Simulation summary

- WCuLiSe$_{4}$ (I222): HSE computed band gap 1.73 eV
- BiCsF$_{6}$ (R-3): HSE computed band gap 5.39 eV
- TcRu3Ge4 (P21): r²SCAN computed band gap 0.00 eV
- Cu$_{2}$BaSe$_{2}$ (I4/mmm): r²SCAN computed band gap 0.70 eV; vs observed: Cu2BaSe2 (Pnma): band gap = 1.8 eV (powder, 295 K, diffuse reflectance)
- KLi2NbS4 (I-42m): GW (G₀W₀@r2SCAN) computed band gap 3.77 eV
- Ge$_{2}$Se$_{3}$ (Cmc2$_{1}$): r2SCAN+rVV10 computed band gap 0.99 eV; vs observed: Ge2Se3 (amorphous): optical gap = 1.8 eV
- TiMgNa$_{2}$S$_{4}$ (I-4): HSE computed band gap 3.41 eV
- BaK$_{6}$P$_{8}$O$_{20}$ (P-1): HSE computed band gap 6.59 eV
- YRh6Si4 (P-6m2): r²SCAN computed band gap 0.00 eV
- Na$_{2}$CsBN$_{2}$ (I4/mmm): HSE computed band gap 3.57 eV
- Li2Zn2Se3 (R-3m): HSE06+D3 computed band gap 2.47 eV
- SrSn(CO3)2 (R3m): HSE computed band gap 3.74 eV
- orthorhombic SnSe (Pnma): HSE06 with spin-orbit coupling computed band gap 0.92 eV; vs observed: band gap = 0.99 eV (orthorhombic (GeS-type, Pnma), single crystal, 20 K, x-polarised optical absorption)
- CsAuTe (Pmma): G0W0 with spin-orbit coupling computed band gap 2.25 eV
- TlNaO (P2$_{1}$/m): DD-r2SCANH with spin-orbit coupling computed band gap 2.23 eV
- Au$_{3}$NaSe$_{2}$ (P-3m1): HSE06 with spin-orbit coupling computed band gap 1.12 eV
- KMgP (P4/nmm): GW (G₀W₀@r2SCAN) computed band gap 3.03 eV
- Ca2ZrTiO6 (R3): HSE computed band gap 5.64 eV
- AgGaSe2 (P-4m2), start: r²SCAN: GW (G₀W₀@r2SCAN) computed band gap 1.04 eV; vs observed: AgGaSe2 (chalcopyrite, I-42d): band gap = 1.8 eV (298 K)
- K$_{2}$ZnCH$_{6}$ (Pnma): r²SCAN computed band gap 4.65 eV
- NbI$_{2}$Cl$_{3}$ (Pmmn): HSE computed band gap 2.42 eV
- NH$_{4}$ClO$_{3}$ (R3m): r2SCAN+D4 computed band gap 5.82 eV
- MgKAs (P4/nmm): HSE computed band gap 1.93 eV
- Ba$_{3}$IrC$_{3}$N$_{3}$ (P6$_{3}$/m): HSE computed band gap 1.14 eV